Computed values

compound, space group, system, theory, remark, magnetization M [μB per atom], expt.
MnSe, "F4̄3m, cubic", FM state, PBE, -, 2.28, -
Pr2O3, P-3m1, -, LAK, -, 0.80, -
γ-Ni, -, -, LDA, -, 0.61, saturation moment per atom = 0.6 μB (bulk)
CuNi₂Co, "R3m, rhombohedral", -, PBE+D2, -, 0.69, -
ReVS₃Se, "P3m1, trigonal", -, optB88-vdW, -, 0.18, -
VO2, Fm-3m, -, PBE, -, 0.33, -
ZnCuO₂, "P3m1, trigonal", -, HSE06, -, 0.25, -
MnCuO₂, "P1̄, triclinic", at 1.5 gigapascals, mBJ, -, 0.00, -
NiMnFe₂B₂, "Fmm2, orthorhombic", -, revPBE, -, 1.01, -
Ru7Pt, Im-3m, -, PBEsol, -, 0.42, -
Co₂CuP₂I₂, "F4̄3m, cubic", -, PBE, -, 0.14, -
CrVSe2Te2, P-6m2, +3% biaxial strain in the (0001) plane, rev-vdW-DF2, -, 0.48, -
Pb₃HgV₂Zr₃, "P6₃/mcm, hexagonal", -, PBE, -, 0.00, -
Cu3Au-type MnPt₃, -, -, r2SCAN, -, 1.16, "saturation moment per atom = 1.01 μB (Cu3Au type, 0 K, ordered state)"
Ir₃NdB₂, "P6/mmm, hexagonal", uniaxial strain ∥ [112̄0]: -1.2%, PBEsol, "doubtful: the run may have ended in a false, metastable or unconverged electronic or spin state", 0.55, -
La4Fe7Si6, Im-3m, -, PBE, -, 0.24, -
Co₂PtFe₃, "P4/mmm, tetragonal", -, PBE, -, 2.02, -
VTiO₄, "Pc, monoclinic", -, PBE, -, 0.17, -
RhNiCsF₆, "Imma, orthorhombic", -, r2SCAN, -, 0.00, -
CrNaP₂S₇, "C2, monoclinic", biaxially strained by +2.4% in the (001) plane, PBE, -, 0.27, -
PdCo₃, "P6̄m2, hexagonal", cell parameters taken from Co₃Cu, RPBE, -, 1.31, -
TiCsICl₂, "P4/mmm, tetragonal", uniaxial strain ∥ [100]: -1.5%, LDA (VWN), -, 0.40, -
Pd₅CoBr₂, -, two-dimensional structure, r2SCAN, -, 0.55, -
MoWV₂S₈, "P6̄m2, hexagonal", "(0001) biaxial strain, ε∥ = +1.5%, ε⊥ = 0", rev-vdW-DF2, -, 0.12, -
MoCr3O8, P2/m, -, PBE+U, -, 0.62, -
Pt₂EuC₂, "Fddd, orthorhombic", -, PBE+U, -, 1.39, -
PbVCSn, "P3m1, trigonal", -, PBEsol, -, 0.41, -
VHfS₄, -, "two-dimensional structure, uniaxial ΔL/L0 = +0.8% along the in-plane direction orthogonal to a shortest lattice vector", PBE, -, 0.17, -
FeB, "Pnma, orthorhombic", -, PBE, -, 0.60, "saturation moment per atom = 0.549 μB (powder, magnetometry)"
Fe₃Mn₃HfGe₆, "P2, monoclinic", uniaxial strain ∥ [100]: -2%, PBEsol, -, 0.73, -
Ni₃Co₅Fe₈, "P2/m, monoclinic", biaxially strained by +0.8% in the (001) plane, PBE, -, 2.04, -
MoBr₃, "P6₃/mcm, hexagonal", biaxially strained by +0.8% in the (101̄0) plane, PBE+D3(BJ), "doubtful: the k-mesh, or the interpolation on it, may be too coarse", 0.54, -